Computed values

crystal	space group	theory	result	experiment
ZrCuSiAs-type AsLaOZn	P4/nmm	HSE06	calculated lowest direct bandgap 1.31 eV; calculated Eg^SOC 1.19 eV	band gap = 1.5 eV (tetragonal ZrCuSiAs-type, quoted from earlier work)
RbW30Mo12Bi4	P4/mmm	r2SCAN, for its lowest face	surface energy γ 0.26 J/m²; WF 1.73 eV	-